| compound | space group | case | functional | remark | result | measured |
|---|---|---|---|---|---|---|
| CaTlSeCl | R3m, #160 | - | r2SCAN+rVV10 | - | lowest Γ-point phonon frequency excluding acoustic modes (imaginary reported as negative) 59.33 1/cm | - |
| Sn4SSe7 | P3m1, #156 | - | r2SCAN+D3(BJ) | without LO-TO splitting | highest-frequency Γ mode without LO–TO splitting 316 1/cm | - |
| scheelite-type lutetium orthovanadate | I41/a, #88 | - | DFT (r2SCAN) | - | average volume per atom 11 Å³ per atom | LuVO4 (I41/amd): volume = 12.80 Å³/atom (298 K, diffraction) |
| orthorhombic ZnGeN2 | Pna21 | +2.25% biaxial strain in the (001) plane | DFT (r2SCAN) | - | average volume per atom 12 Å³ per atom | unstrained ZnGeN2 (Pna21): volume = 11.40 Å³/atom (diffraction) |
| chalcopyrite CuInS2 | I-42d | +3% biaxial strain in the (001) plane | DFT (PBEsol) | - | energy relative to the unstrained structure 7.974 meV atom⁻¹; avg. in-plane stress (+ = tension) 2.035 GPa | - |
| β-MoNi4 | - | - | hybrid DFT (HSE06) | - | mean density of states in a window of roughly ±0.4 eV centred on E_F 0.583 states/eV per atom; highest phonon frequency at q = 0 for the cell used in the calculation 277.0 1/cm | - |
| Nb3Mo3AlSn | R3 | - | hybrid DFT (HSE06) | - | average volume per atom 17 Å³ per atom | - |
| GaAlNAs | R3m, #160 | - | PET-MAD-S 1.6 (machine-learned potential) | - | average volume per atom 16 Å³ per atom | - |
| RuNi2Cu | P-6m2, #187 | +1% (11-20) biaxial strain, out-of-plane dimension fixed | MN12-L | - | mean density of states in a window of roughly ±0.2 eV centred on E_F 0.906 states/eV per atom; mean carrier speed at the Fermi energy 3.771 10⁵ m/s | - |
| CdMgZnSSe2 | Cc, #9 | uniaxial strain ∥ [010]: +1.5% | DFT (r2SCAN) | - | energy relative to the unstrained structure 0.990 meV atom⁻¹; longitudinal stress in uniaxial tension (+) or compression (−) 0.853 GPa | - |
| V4Cr2N3 | C2 | - | PBEsol+SOC | - | mean density of states in a window of roughly ±0.2 eV centred on E_F 0.845 states/eV per atom | - |
| LaPdSiN | P4/nmm, #129 | - | DFT (PBEsol) | - | bulk resistivity at room temperature 28 μΩ·cm | - |